First-principles data

| Crystal | Symmetry | Theory | Result | experimental value |
|---|---|---|---|---|
| fluorite-type PtGa2 | Fm-3m | RPBE | bulk modulus B0 99 GPa | - |
| silver bismuth sulphide | R-3m | PET-OMAD-S (machine-learned potential) | atomic volume 21.2 Å3/atom | AgBiS2 (P-3m1): volume = 22.79 Å³/atom (diffraction) |